Calculated properties

With rVV10, we obtain for monoclinic C3H5N5 (P2_1/c) (pressure: 4 GPa) a volume of 7.5 Å³/atom. Experiment gives C3H5N5 (P21/c) at ambient pressure a volume of 9.01 Å³/atom (298 K, diffraction). Calculations on orthorhombic C1 Se2 (Cmce) (pressure: 4 GPa) with DFT-LDA yield a volume of 20.0 Å³/atom.